Simulation summary

* CoNi2PtSi4 (space group #6), uniaxial strain ∥ [001]: +2%, transverse dimensions constant: r2SCAN ⟨dNN⟩ 2.307 angstrom, minimum first-shell distance around Ni 2.252 angstrom, maximum first-shell bond length around nickel 2.834 angstrom
* CaAl2HfO6 (space group R32), at 12 GPa: HSE06 theoretical Eg^dir 5.650 eV
* TiTe2, sheet: PBEsol work function Φ 4.9 eV
* RhCu (space group P63/mmc): PBE V/N 13 Å3/atom
* Pb3Ti2SnO9 (space group P4/mmm): MACE-MPA-0 (machine-learned potential) formation energy per atom -2.1 eV atom⁻¹
* InAlPSb (space group Pmm2), at 2 GPa: PBE average DOS within approximately ±0.2 eV of the Fermi level 0.357 states/eV per atom
* AlAsInP (space group #31): PBEsol formation energy per atom -0.3 eV atom⁻¹
* MnTa2V (space group #10), -1% equibiaxial strain in (001): MACE-MPA-0 (machine-learned potential) total energy per atom referenced to zero strain 3.108 meV atom⁻¹, mean biaxial stress (tension positive) -3.268 GPa
* zinc blende mercuric selenide (space group #216), keeping the CdSe lattice: PBEsol (remark: without LO-TO splitting) highest phonon wavenumber at q = 0 (without LO–TO splitting) 131 cm^-1; vs lab value: unstrained HgSe (F-43m): highest zone-centre phonon 133 cm⁻¹ (90 K, Raman scattering)
* BiHf2KO6 (space group #38): PBE harmonic average of the effective mass of holes over crystal directions 1.725 m0
* HfMoO8WZr (space group #3): CHGNet 0.3.0 (machine-learned potential) V/N 14 Å3/atom
* cubic potassium silicofluoride, uniaxial strain ε = +3% along [111]: PBEsol εs 6